A neutral vacancy on the calcium sublattice in Ga7ZnCa2 [P-4m2] (30 atoms/cell) was studied in r2SCAN+SOC, where its density of states within about 0.4 eV of the Fermi level equals 0.261 states/eV per atom.
Within MS2, SnMg2Ge2O8 [C2/m] (remark: doubtful: it includes the strain energy of another functional's geometry) is found to have a formation energy of -2.05 eV per atom.
Within HSE06, a (010) surface slab of Ga6NiCo5 (~12 Å thick ({110} of the parent cubic lattice), outermost Co replaced by Fe) is found to have a density of states within about 0.2 eV of the Fermi level of 0.223 states/eV per atom, a spin polarisation near the Fermi level of 14.12 % and a largest spin moment on one atom of 2.912 μB.
SnAu2SrBa [C2] was studied in PBEsol, where its theoretical band gap equals 0.00 eV.
H3SeBr [R3m] was studied in r2SCAN+D3(BJ) (remark: doubtful: it relaxed to a cell whose proportions differ from the given one's by over 8%), where its elastic constant C44 equals 9.52 GPa and its Poisson's ratio (Hill average) equals 0.302.
Within rev-vdW-DF2, a (0001) slab of Zn2IrGe [P63/mmc] (thickness t = 12.3 Å) (remark: doubtful: it includes the strain energy of another functional's geometry) is found to have a surface energy of 1.35 J/m².
Within vdW-DF, IrLi2Cl6 [R-3] is found to have a density of states within about 0.2 eV of the Fermi level of 0.843 states/eV per atom.
Within HSEsol, a (110) slab of AlNi2Mg [P4/mmm] (thickness t = 8.1 Å) (remark: doubtful: it includes the strain energy of another functional's geometry) is found to have a surface energy of 1.63 J/m².
Within PBEsol, Sn2Ni4Ca [I4/mcm] is found to have a volume of 16.0 Å³ per atom.
Within HSE06, a chlorine-for-sulfur substitution in InAgGeS4 [I-4] (1 of 20 replaced) is found to have a substitution energy of 0.54 eV.
A (010) slab of CuGeO3 [P21/c] (thickness t = 10.1 Å) was studied in HISS, where its magnetic moment equals 0.20 μB per atom.
Within r2SCAN, a tantalum-for-niobium substitution (site 3 of 4) in Pd3IrNb4Si4 [Pm] (1 of 8 replaced) is found to have a density of states within about 0.4 eV of the Fermi level of 0.488 states/eV per atom.
Within rev-vdW-DF2, Zn3Au2Cu16Pt3 [C2] (distant dopant pair) is found to have a density of states within about 0.4 eV of the Fermi level of 0.343 states/eV per atom.
Ba2SrTaO6 [C2/m] was studied in HISS, where its theoretical band gap equals 0.00 eV.
Within PBEsol, a (100) slab of IrY3 [Pnma] (thickness t = 10.7 Å) is found to have a density of states within about 0.2 eV of the Fermi level of 1.375 states/eV per atom.
16H polytype of CdI2 [P63mc] was studied in LDA, where its volume equals 34.2 Å³ per atom. Experimentally, CdI2 (P63mc) has a volume of 35.47 Å³/atom (diffraction).
Within HSE06, TaZrSr2O6 [Fm-3m] is found to have a highest zone-centre vibration of the computed cell of 827.1 cm⁻¹, a Poisson's ratio (Hill average) of 0.300, a longitudinal speed of sound in a polycrystal of 6.676 km/s, a transverse speed of sound in a polycrystal of 3.568 km/s and an elastic Debye temperature of 497.1 K.
The (010) surface of K2BC3N3 [Fdd2] (6.6 Å film) was studied in HSE06, where its ionization energy equals 4.17 eV.
MgScCu2 [Fm-3m] was studied in vdW-DF2, where its density of states within about 0.4 eV of the Fermi level equals 0.668 states/eV per atom.
BiY4Mg3 [R-3m] was studied in PET-OMAD-S (machine-learned potential), where its volume equals 26.5 Å³ per atom.
Within BEEF-vdW, a (110) slab of ScTe [P4/nmm] (thickness t = 5.6 Å) is found to have a density of states within about 0.2 eV of the Fermi level of 0.758 states/eV per atom.
A neutral vacancy on the rhodium sublattice (next to 2 In and 10 Rh) in InRh7 [Fm-3m] (In-rich environment, 32 atoms per supercell) was studied in PBEsol, where its formation energy equals 1.71 eV.
A (101) slab of AuRh2Hf2 [P4/mbm] (thickness t = 10.3 Å) was studied in BEEF-vdW, where its work function equals 3.97 eV.
A nickel-for-magnesium substitution in periclase (MgO) (1 of 27 replaced) was studied in PBEsol, where its substitution energy equals 4.31 eV.